First-principles data

formula; space group; case; theory; remark; result; experiment
GeRhTe3; R-3; free-standing 2D crystal, 2 layers; HSE06+D3; -; E_vac − E_VBM 5.19 eV; -
cubic Ca3PCl3; -; -; vdW-DF2; -; V/N 27.5 Å³/atom; volume = 26.22 Å³/atom (diffraction)
PdMgSrBa; R3m; (11-20)-oriented surface, 9.1 Å film; r2SCAN; -; "mean nearest-neighbour distance 2.881 Å; film thickness t from the outermost nuclear positions 7.614 Å; minimum nearest-neighbour distance 2.544 Å"; -
Y2CS; P63/mmc; (11-20)-oriented surface, 9.2 Å film; LDA; -; E_vac − E_CBM 3.56 eV; -
Zr5Ge3; P63/mcm; Ta_Zr (15-fold site), 1 in 20; HSE06; -; electronic DOS in a window of about ±0.4 eV centered on the Fermi energy 0.417 states/eV per atom; -
GaCu4Ge; C2/m; Ga_Cu^0 (next to 7 Cu, 4 Ga and 1 Ge), 24-atom cell, from the pure elements; r2SCAN+D3(BJ)-ATM+SOC; doubtful: it includes the strain energy of another functional's geometry; formation energy 0.44 eV; -
potassium manganese trichloride; P21/m; -; r2SCAN; not the ground state; largest single-site spin moment (m_max) 4.441 μ_B; KMnCl3 (β, Pnma): ordered moment = 3.78 μB (for Mn, spiral magnetic structure)
cadmium pyrotantalate; C2/m; -; PBEsol; -; V/N 15.4 Å³/atom; Cd2Ta2O7 (Fd-3m): volume = 12.71 Å³/atom (diffraction)
Sr4As2Te; Fd-3m; Ba_Sr, 12.5% Ba; HSE12; -; "theoretical largest spacing between adjacent energy levels near the Fermi level 2.064 eV; theoretical occupied-unoccupied gap 2.064 eV"; -
TlSbO4; Cmmm; -; HSE06; doubtful: it includes the strain energy of another functional's geometry; E_form -1.07 eV/atom; -
ordered InTe0.5Se0.5; R-3m; S_Se, 1 in 7; mBEEF; -; electronic DOS in a window of about ±0.4 eV centered on the Fermi energy 0.467 states/eV per atom; -
WTa4Te10; Cm; Br_Te (site 5 of 10), 1 in 30; MACE-MPA-0 (machine-learned potential); doubtful: it includes the strain energy of another functional's geometry; substitution energy -0.24 eV; -
1T-PtS2; P-3m1; Na substituting for Pt, 1 in 9; PBE0; -; "theoretical largest spacing between adjacent energy levels near the Fermi level 0.449 eV; theoretical occupied-unoccupied gap 0.000 eV"; undoped PtS2 (P-3m1): band gap = 0.7 eV (powder, quoted from Hulliger)
Zn6Rh3Ta2Hf; Cmm2; -; HSE06; -; V/N 15.3 Å³/atom; -
Pd2Mo3N; P4132; S_N, 1 in 4; HSE06; -; electronic DOS in a window of about ±0.4 eV centered on the Fermi energy 0.396 states/eV per atom; -
NiPdCo4; P3m1; -; EAM (force field); -; V/N 11.8 Å³/atom; -
vanadium aluminium carbide MAX phase; -; Ti_V, 1 in 16; r2SCAN; -; electronic DOS in a window of about ±0.4 eV centered on the Fermi energy 0.514 states/eV per atom; -
Y2Pd6PS7; R3; far pair; r2SCAN; -; minimum P–P separation 5.771 Å; -
Rh2NiAl; Fm-3m; -; PBEsol; -; bulk modulus K 223 GPa; -
InCuY4; P21/m; -; N12; doubtful: it includes the strain energy of another functional's geometry; E_form -0.19 eV/atom; -
Ti4MoCu3; P4/mmm; -; r2SCAN; -; "electronic DOS in a window of about ±0.4 eV centered on the Fermi energy 0.863 states/eV per atom; DOS spin polarization near EF 4.76 %; largest single-site spin moment (m_max) 0.765 μ_B"; -
Ag2SiTe3; Cc; (010) surface, 19.9 Å film; r2SCAN; -; "mean nearest-neighbour distance 2.586 Å; film thickness t from the outermost nuclear positions 18.78 Å; minimum nearest-neighbour distance 2.455 Å"; -
Ba2Pd6SiP; R-3m; neutral C interstitial, 30-atom cell; r2SCAN; -; maximum displacement of a host atom from its unrelaxed position 0.428 Å; -
ordered InP0.75As0.25; Pmm2; Se_As, 1 in 4; PBEsol; -; substitution energy 0.15 eV; -